[HSE06 hybrid DFT] TlTeF5 in Pnma: calculated lowest direct bandgap = 6.13 eV
[r2SCAN+rVV10] Sr-Hg-Pb compound Sr2HgPb in Fm-3m, #225: calculated lowest direct bandgap = 0.38 eV
[r2SCAN+rVV10] barium bismuth tin fluoride BaBiSnF7 in P-1, #2: calculated lowest direct bandgap = 3.72 eV
[HSE06 hybrid DFT] CaPtH6 in R-3m: calculated lowest direct bandgap = 4.45 eV
[HSE06 hybrid DFT] SrCaScO3Cl in P4/nmm: calculated lowest direct bandgap = 5.86 eV
[r2SCAN meta-GGA] ScGeO2(BO3) in Cc, #9: calculated lowest direct bandgap = 4.90 eV
[HSE06 hybrid DFT] potassium tin selenide K2Sn2Se3 in Pmmn, #59: calculated lowest direct bandgap = 1.97 eV, calculated band gap in the presence of spin-orbit coupling = 1.80 eV
[r2SCAN meta-GGA] YAl(BO3)2 in P6_3/m, #176: calculated lowest direct bandgap = 6.24 eV
[r2SCAN meta-GGA] antiperovskite Mg3SbN: calculated lowest direct bandgap = 1.35 eV; vs measured: Mg3SbN (Pm-3m): smallest direct gap 1.3 eV (film, 295 K, optical absorption onset)
[HSE06 hybrid DFT] bismuth magnesium telluride Bi2Mg8Te5 in P3m1, #156: calculated lowest direct bandgap = 1.13 eV
[r2SCAN+rVV10] hafnium selenide Hf2Se5 in C2/m, #12: calculated lowest direct bandgap = 0.92 eV
[HSE06 hybrid DFT] NaIO3 in R3c: calculated lowest direct bandgap = 3.96 eV
[HSE06 hybrid DFT] lead tin oxide Pb2SnO4 in Pbam, #55: calculated lowest direct bandgap = 3.20 eV
[r2SCANh] LiLuZnWO6 in P2_1, #4: calculated lowest direct bandgap = 4.31 eV, calculated band gap in the presence of spin-orbit coupling = 4.11 eV, density = 8.05 g/cm³, energy above the convex hull of competing phases = 70 meV/atom
[HSE06 hybrid DFT] La2LuB3N6 in P-1, #2: calculated lowest direct bandgap = 3.45 eV
[r2SCANh] MgZnS2 in I-42d: calculated lowest direct bandgap = 4.02 eV, density = 3.02 g/cm³, energy above the convex hull of competing phases = 26 meV/atom
[r2SCANh] NaLiS in P4/nmm: calculated lowest direct bandgap = 4.47 eV, density = 1.98 g/cm³, energy above the convex hull of competing phases = -11 meV/atom
[HSE06 hybrid DFT] Na2TeO4 in Pbcn, #60: calculated lowest direct bandgap = 3.94 eV
[r2SCAN meta-GGA] Zr3BN5 in Pnma, #62: calculated lowest direct bandgap = 1.76 eV
[HSE06 hybrid DFT] CaBiO(PO4) in P-1, #2: calculated lowest direct bandgap = 4.91 eV
[HSE06 hybrid DFT] lithium calcium osmium oxide LiCa3OsO6 in R-3c, #167: calculated lowest direct bandgap = 2.73 eV, density = 5.16 g/cm³, energy above the convex hull of competing phases = -31 meV/atom
[HSE06 hybrid DFT] barium iron gallium oxide Ba4Fe5Ga3O16 in P1, #1: calculated lowest direct bandgap = 4.68 eV, density = 4.93 g/cm³, energy above the convex hull of competing phases = 6 meV/atom
[HSE06+D3] HfSbSiSe6 in P-1: calculated lowest direct bandgap = 1.61 eV, density = 5.88 g/cm³
[r2SCAN meta-GGA] barium copper selenide Ba2CuSe3 in Amm2, #38: calculated lowest direct bandgap = 0.39 eV